## Y4Te3Se3S in C2
MACE-MPA-0 (machine-learned potential) results
V/N: 29.8 Å³/atom

## Ga4TeSeS2 in Cm, (100) in-plane biaxial strain of +1%
HSE06+D3(BJ) results
calculated band gap: 1.46 eV

## Sn3SiGe4 in R3m
r²SCAN+SOC results
DOS near EF (about ±0.2 eV): 0.108 states/eV per atom

## Rh5Ag in P4/mmm, under 4 GPa
hybrid DFT (HSE06) results
DOS near EF (about ±0.2 eV): 0.850 states/eV per atom

## ZrMnCoGe in F-43m, on the lattice of TiMnCoGe
DFT-LDA results
highest spin moment of any atom: 0.000 μ_B

## Sb2S2Te in R-3m, (0001) in-plane biaxial strain of -1.5%
PBEsol+D3 results
E_strain: 3.453 meV atom⁻¹
half-trace of the in-plane stress tensor (compression negative): -1.464 GPa

## RbBa2TaO5 in Immm, -0.8% biaxial strain in the (010) plane
DFT (PBEsol) results
E_strain: 1.470 meV atom⁻¹
half-trace of the in-plane stress tensor (compression negative): -1.703 GPa

## InAl3P2As2 in Cm
hybrid DFT (HSE06) results
calculated band gap: 2.14 eV

## Cd2SnO4 in C2/m
DFT (PBEsol) results
V/N: 13.4 Å³/atom
lab value: Cd2SnO4 (Pbam): volume = 12.51 Å³/atom (diffraction)

## CuHg2GaTeSe2S in P1
hybrid DFT (HSE06) results
orientationally averaged effective hole mass (harmonic average): 0.157 m₀
CuHg2GaTe3S–CuHg2GaSe3S mixing energy (Cm endmembers as reference): 8.470 meV atom⁻¹

## TiAu5 in P-62m
HISS results
calculated band gap: 0.00 eV

## ordered CsCl0.25Br0.75 in Pm-3m
DFT (PBEsol) results
V/N: 45.3 Å³/atom

## CrFeCoSi in F-43m
vdW-DF-cx results
calculated band gap: 0.00 eV

## TiNbSiC in P-6m2, on the lattice of TiNbGaC
MS2 results
DOS near EF (about ±0.2 eV): 0.470 states/eV per atom

## Ti5Ga in Cmmm, [001] axis strained uniaxially by +2%
hybrid DFT (HSE06) results
DOS near EF (about ±0.2 eV): 0.905 states/eV per atom

## Na2ZnSiSe2S2 in C2
hybrid DFT (HSE06) results
remark: doubtful: it relaxed to a cell whose proportions differ from the given one's by over 8%
calculated band gap: 3.83 eV